Calculated properties

Task: estimate the r²SCAN result for C₆H₇ClO₃ (P1, #1) (remark: doubtful: it includes the strain energy of another functional's geometry).
Answer: formation energy -0.29 eV/atom

Q: What does HSEsol give for GeSc₄Te₃ (Pm-3m, #221) (+2% biaxial strain parallel to (001))?
A: The calculated band gap is 0.00 eV.

Task: estimate the HSE03 result for Ag5Au3 (P2/m).
Answer: calculated band gap 0.00 eV

Task: estimate the MACE-MPA-0 (machine-learned potential) result for Ag₇Cu (Fm-3m, #225).
Answer: min. optical phonon freq. at Γ (imag. as negative) 49.43 cm-1

Q: What does vdW-DF-cx give for PbSi₅ (Fmm2, #42) (remark: doubtful: it includes the strain energy of another functional's geometry)?
A: The formation energy is 0.31 eV/atom.

Task: estimate the SevenNet-l3i5 (machine-learned potential) result for TaNi2P2 (P-3m1).
Answer: min. optical phonon freq. at Γ (imag. as negative) 102.0 cm-1

Q: What does PBEsol give for CoMnPd₂ (I4/mmm, #139) (remark: without LO-TO splitting)?
A: The highest optical phonon frequency at Γ is 247 cm-1.

Q: What does PBEsol give for BaIrRhO6 (P-31c)?
A: The formation energy is -1.35 eV/atom.

Q: What does DD-RSH-CAM give for C30H32N2O2 (P-1) (at 3 GPa)?
A: The calculated band gap is 1.95 eV.

Task: estimate the r²SCAN result for Co₂NbRu₂Ti (Imm2, #44).
Answer: largest Ti–ligand distance in the first coordination shell 3.009 angstrom

Task: estimate the GAM result for FeGa (Pm-3m, #221) (remark: doubtful: it relaxed to a cell whose proportions differ from the given one's by over 8%).
Answer: volume 13.1 Å³ per atom
In the lab, FeGa (R-3m) shows a volume of 13.33 Å³/atom (diffraction).

Q: What does MS2 give for ordered HfSi₁.₅Ge₁.₅C (R3m, #160)?
A: The density of states within about 0.2 eV of the Fermi energy is 0.485 states/eV per atom.